Computed values

Co2 Ni2 Si5 Ti3 (Pmm2, No. 25) (+3% biaxial (001) strain at constant perpendicular cell length) was studied in PBE, where its calculated energy band gap equals 0.00 eV.
InAuSb2 (P-4m2) was studied in HSE06, where its calculated energy band gap equals 0.00 eV.
rhombohedral perovskite potassium metaniobate (-2% [0001] uniaxial strain) was studied in GW (G0W0 from PBE), where its calculated energy band gap equals 3.68 eV.
Na3CaLuSe4 (P-43m) was studied in HSE06@PBE, where its calculated energy band gap equals 3.31 eV.
Hg2 Se2 Sn1 Te1 (I4/mmm, No. 139) was studied in HSE06, where its calculated energy band gap equals 0.00 eV.
Within LDA, Ge1 O6 Si2 (C222, No. 21) (-0.5% [001] uniaxial strain) is found to have a calculated energy band gap of 4.59 eV.
Within vdW-DF-cx, a 2D sheet of Cu2 Sb2 Se5 is found to have a calculated energy band gap of 0.00 eV.
Cd2SnGeO6 (R3) (on the lattice of Zn2SnGeO6) was studied in PBE, where its calculated energy band gap equals 1.67 eV.
Sb2TiGaO6 (I4/m) (at 12 GPa) was studied in LDA, where its calculated energy band gap equals 0.00 eV.
Within PBE, Pb4SnSe5 (I4/mmm) (remark: doubtful: the gap is so narrow that the bands may be crossed or inverted) is found to have a calculated energy band gap of 0.14 eV.
In the lab, In0.5Ga0.5N (alloy, wurtzite, P63mc) shows a band gap of 1.75 eV (film, 295 K, optical absorption). Within PBEsol, ordered In0.5Ga0.5N (R3m, No. 160) (-1% [0001] uniaxial strain) is found to have a calculated energy band gap of 0.23 eV.
Cd4 S4 Se1 Zn1 (Cm, No. 8) was studied in HSE06@PBE, where its calculated energy band gap equals 1.94 eV.
Within HSE06@PBE, SnHfSiO6 (P2) is found to have a calculated energy band gap of 5.25 eV.
Within PBE, B5 Nb2 Ta2 W1 (R-3m, No. 166) is found to have a calculated energy band gap of 0.00 eV.
Br2 H1 Na1 Zn1 (Pmmm, No. 47) (under 15 GPa) was studied in PBE, where its calculated energy band gap equals 1.38 eV.
Within LDA, Cu1 I1 In1 P1 (I2_12_12_1, No. 24) (under +4.5% shear between [010] and [001]) is found to have a calculated energy band gap of 0.17 eV.